Simulation summary

Formula	Space group	System	measured	Functional	Remark	Result
Na2B4O7	I4_1cd	-	-	r2SCAN	-	electronic part of the relative permittivity at the r²SCAN level 2.41
KAu4Ga6	I4/mmm	(105) surface	-	r2SCAN	-	E_vac − E_F 3.81 eV
(1-10) AgMgF5 surface	P-1	-	-	r2SCAN	-	E_surf 0.33 J m⁻²
MnCo3	Cmmm	-	Co0.75Mn0.25 (alloy, Fm-3m): ordered moment = 0.6 μB (for Co, average moment), saturation moment per atom = 0.5 μB (magnetisation)	r2SCAN	-	maximum local magnetic moment 3.40 μB; saturation magnetization 2.30 T; absolute spin polarisation at the Fermi level 45 %; energy by which FM order is favored over the best competing order 255 meV per magnetic atom
Mg4B2O3	P-3m1	-	-	r2SCAN	-	calculated bandgap energy 0.00 eV
Cu3MoO6	Pa-3	temperature: 300, mass of: Mo, mass: 183.8	-	Boltzmann equation in r2SCAN+U, with Mo's mass set to 183.8	without scattering by spins	b-axis κ_L at 300 K (r2SCAN+U, phonon BTE, one element's mass altered) 1.46 W/m-K; phonon thermal conductivity in the c direction at 300 K from the BTE with r2SCAN+U force constants and an artificial mass for one element 1.46 W/m-K
(100) ZnSb2 surface	P4_32_12	-	-	r2SCAN+rVV10	-	ionization potential (IP) 4.74 eV
Na2Li2Ba5Pb2Sb4	P-3m1	-	-	r2SCAN	-	V/N 34.5 Å^3/atom